{"formula": "Hf3GeO8", "sg": "Pmmm, No. 47", "xc": "DFT (r2SCAN)", "atomic volume [A^3/atom]": 11.8}
{"formula": "La2NiZnC", "sg": "P4/mmm", "xc": "DFT (r2SCAN)", "cell parameter a [Å]": 5.394, "unit-cell parameter c [Å]": 3.632, "density ρ [g/cm³]": 6.504, "average nearest-neighbor distance [Å]": 2.455, "average nearest-neighbor distance around C (CN = 2) [Å]": 1.816}
{"formula": "Ca2PtNiGe2", "sg": "P-4m2", "xc": "hybrid DFT (HSE06)", "atomic volume [A^3/atom]": 20.4}
{"formula": "magnesium carbodiimide", "sg": "R-3m, No. 166", "xc": "DFT (PBEsol)", "static dielectric constant": 8.5}
{"formula": "intermetallic Mo2Al", "sg": "P-3m1, No. 164", "xc": "DFT (PBEsol)", "Debye temperature derived from elastic moduli [K]": 450.3}
{"formula": "ordered PbS0.8Se0.2", "sg": "I4/mmm, No. 139", "xc": "DFT (PBEsol)", "stiffness matrix element C33 [GPa]": 146.0, "stiffness matrix element C44 [GPa]": 19.12, "ν (Hill average)": 0.267, "isotropic aggregate VP [km s⁻¹]": 3.594, "speed of sound (shear waves, polycrystal) [km s⁻¹]": 2.026, "Debye temperature derived from elastic moduli [K]": 225.8}
{"formula": "copper telluride Cu7Te", "sg": "Fm-3m, No. 225", "xc": "DFT (r2SCAN)", "electron-phonon interaction constant lambda": 0.488, "mean free path le of conduction electrons at 300 K [nm]": 6.785}
{"formula": "tungsten titanium molybdenum sulfide W2TiMoS8", "sg": "Pmm2, No. 25", "xc": "r2SCAN+rVV10", "theoretical bandgap energy [eV]": 0.00}
{"formula": "intermetallic TiIrAl5", "sg": "P4/mmm, No. 123", "xc": "HISS", "remark": "without LO-TO splitting", "highest optical phonon frequency at Γ [cm^-1]": 377}
{"formula": "carborundum", "sg": "Imm2, No. 44", "xc": "DFT (PBEsol)", "remark": "without LO-TO splitting", "highest optical phonon frequency at Γ [cm^-1]": 910, "experiment": "SiC (3-layer polytype, F-43m): highest zone-centre phonon = 795 cm⁻¹ (Raman)"}
{"formula": "Na2AlGaS4", "sg": "I-4", "xc": "DFT (r2SCAN)", "density ρ [g/cm³]": 2.487, "average nearest-neighbor distance [Å]": 2.389, "cell parameter a [Å]": 6.306, "unit-cell parameter c [Å]": 9.100, "average nearest-neighbor distance at the 4-coordinate Na site [Å]": 2.779}
{"formula": "intermetallic LaNi4Zn2", "sg": "I4/mmm, No. 139", "xc": "DFT (LDA)", "atomic volume [A^3/atom]": 13.4}